First-principles data

According to r2SCAN, In6WO12 (space group R-3, No. 148) has a ρ of 7.55 g cm⁻³, an energy relative to competing phases of 7 meV atom⁻¹ and a crystal binding energy relative to isolated atoms of 4.91 eV per atom.
According to r2SCAN+rVV10, an ordered Ba0.5Ca0.5TiO3(1 0 2) slab (space group Amm2, No. 38) has a surface formation energy of 1.5 J/m^2.
According to r2SCAN, La3B2N3 (space group P2/m) has a magnetic moment of 0.0 μB per atom.
In experiments on TiB (Pnma), the volume is 10.67 Å³/atom (diffraction). At the r2SCAN level, TiB (space group Cmcm) shows a volume per atom of 11 Å³/atom.
According to r2SCAN, a Ni3Pt4(1 0 7) slab (space group I4/mmm, No. 139) has a WF of 5.1 eV.
At the r2SCAN level, Y4Rh7As6 (space group Im-3m, No. 229) shows a modulus of rigidity (G) of 64 GPa and a Young's modulus (Y) of 168 GPa.
According to r2SCAN, a ScSnO(0 0 1) slab (space group P4/nmm, No. 129) has a surface formation energy of 1.0 J/m^2.
According to r2SCAN, ReGa3 (space group P4_2/mnm, No. 136) has a formation energy of -0.1 eV per atom.